Calculated properties

| Formula | Symmetry | System | Theory | Result | measured |
|---|---|---|---|---|---|
| AgKMgTe2 | I-4m2, #119 | - | HSE06 | theoretical minimum direct band gap 2.37 eV | - |
| BrF2GeK | P21/m, #11 | gap: G0W0 | the Bethe-Salpeter equation (on r²SCAN's bands, from G0W0's gap) | theoretical excitation energy of the lowest bright exciton (using the G0W0 quasiparticle gap) 4.94 eV | - |
| boron nitride | P-6m2, #187 | - | r²SCAN | atomic volume 9 Å³ per atom | BN (F-43m): volume = 5.91 Å³/atom (diffraction) |
| F7Ge2Sc | C2, #5 | - | the Bethe-Salpeter equation (on r²SCAN's bands) | Bethe-Salpeter binding energy Eb of the first singlet exciton 1.488 eV; total oscillator strength of the lowest bright exciton 0.17 per nm³; exciton singlet–triplet splitting 1225.1 meV | - |
| CuP3Si4 | R3m, #160 | - | r²SCAN | theoretical bandgap 0.0 eV | - |
| Pd2CuIn | I4/mmm | - | GGA-PBEsol | resistivity ρ at 300 K 3 uOhm cm | - |
| Ir3Mg2Sn | P63/mmc, #194 | - | r²SCAN | atomic volume 17 Å³ per atom | - |
| NiAs-type magnesium telluride | - | - | r²SCAN+rVV10 | electron effective mass 0.30 m_e | - |
| GePdS3 | C2/m, #12 | - | r²SCAN+rVV10 | calculated density 4.27 g/cc; energy above the convex hull of competing phases -1 meV per atom; cohesion energy 3.98 eV/atom | GePdS3 (monoclinic): density = 4.298 g/cm³ (X-ray density) |
| CsKHfCl6 | P21/m | - | HSE06 | theoretical bandgap 5.5 eV | - |
| Au2K4O | I4/mmm, #139 | - | r²SCAN | E_f -0.7 eV/atom | - |
| barium tellurite | P21/m, #11 | - | r²SCAN | atomic volume 19 Å³ per atom | volume = 18.76 Å³/atom (diffraction) |